Crystal & Symmetry & Case & measured & Theory & Result \\
\hline
B2 RhAl & - & substitutional copper on the aluminum site, substitution level 1/16 & - & GGA-PBE & lattice parameter along the a axis 2.999 Å; average distance from the dopant site to its 8 nearest neighbors 2.629 Å; relative variation of the volume per atom -0.273 % \\
TaNbP2 & Pmm2 & - & - & GGA-PBEsol & lattice parameter along the a axis 3.286 Å; lattice constant b 3.317 Å; lattice constant c 5.693 Å \\
Hg3S2Te & P3m1 & - & - & r2SCAN meta-GGA & lattice parameter along the a axis 4.341 Å; lattice constant c 10.68 Å \\
ordered PbGe$_{2.5}$Si$_{2.5}$ & P3m1, no. 156 & - & - & GGA-PBEsol & lattice parameter along the a axis 4.079 Å; lattice constant c 20.07 Å \\
In$_{3}$PAsSb & P1, no. 1 & - & - & GGA-PBE & lattice parameter along the a axis 4.419 Å; lattice constant b 6.260 Å; lattice constant c 7.662 Å; mass per unit volume 5.175 g/cm³; ⟨d$_{NN}$⟩ 2.650 Å; mean P–neighbor distance (4 nearest neighbors) 2.610 Å \\
Mo$_{2}$BiAgO$_{8}$ & I-4, no. 82 & substitutional lead on the silver site, substitution level 1/4 & - & GGA-PBEsol & lattice parameter along the a axis 5.284 Å; lattice constant c 11.48 Å; average distance from the dopant site to its 8 nearest neighbors 2.545 Å; relative variation of the volume per atom 1.695 % \\
CaSrGe & Pnma, no. 62 & - & a = 8.124, b = 4.949, c = 9.184 Å (single crystal, single-crystal X-ray diffraction, on the paper's own axes) & GGA-PBE & lattice parameter along the a axis 8.162 Å; lattice constant b 4.977 Å; lattice constant c 9.198 Å; mass per unit volume 3.562 g/cm³; ⟨d$_{NN}$⟩ 3.143 Å; shortest interatomic distance 3.066 Å \\
Sc3InAl2N6 & P4mm & - & - & GGA-PBE & lattice parameter along the a axis 3.153 Å; lattice constant c 13.17 Å \\
ordered Cd$_{0.5}$Hg$_{0.5}$S & Cm, no. 8 & +0.8% biaxial strain in the (10-10) plane & - & GGA-PBEsol & lattice parameter along the a axis 7.126 Å; lattice constant b 4.183 Å; lattice constant c 6.805 Å \\
WMoTe4 & Pmn21 & - & - & r²SCAN+D3(BJ) & lattice parameter along the a axis 3.494 Å; lattice constant b 6.292 Å; lattice constant c 14.17 Å; mass per unit volume 8.425 g/cm³; ⟨d$_{NN}$⟩ 2.738 Å; average spacing between adjacent layers 7.083 Å \\
HgK$_{4}$P$_{2}$ & R-3m, no. 166 & substitutional sodium on the potassium site (10-fold site), substitution level 1/16 & - & r2SCAN meta-GGA & lattice parameter along the a axis 5.632 Å; lattice constant c 26.89 Å; average distance from the dopant site to its 10 nearest neighbors 3.587 Å; relative variation of the volume per atom -1.687 % \\
Al$_{2}$Ga$_{2}$GeO$_{8}$ & C2/m, no. 12 & substitutional indium on the gallium site, substitution level 1/4 & - & GGA-PBE & lattice parameter along the a axis 12.44 Å; lattice constant b 3.041 Å; lattice constant c 9.466 Å; average distance from the dopant site to its 6 nearest neighbors 2.159 Å; relative variation of the volume per atom 3.469 % \\
In6PAs5 & P1 & - & - & r2SCAN meta-GGA & lattice parameter along the a axis 4.290 Å; lattice constant b 7.044 Å; lattice constant c 11.34 Å \\
Sb2SSeTe & #6 & - & - & PBE+D3(BJ) & lattice parameter along the a axis 7.033 Å; lattice constant b 4.061 Å; lattice constant c 9.852 Å; mass per unit volume 5.867 g/cm³; ⟨d$_{NN}$⟩ 2.760 Å; β (conventional cell) 104.1 degrees \\
C16 Zr2Ni & I4/mcm & - & a = 6.477, c = 5.241 Å & GGA-PBE & lattice parameter along the a axis 6.499 Å; lattice constant c 5.243 Å \\
FeSi-type RuSi & P213 & - & a = 4.7 Å (cubic, T^4), density = 8.25 g/cm³ (FeSi type) & GGA-PBE & lattice parameter along the a axis 4.735 Å; mass per unit volume 8.082 g/cm³; ⟨d$_{NN}$⟩ 2.393 Å; shortest interatomic distance 2.393 Å \\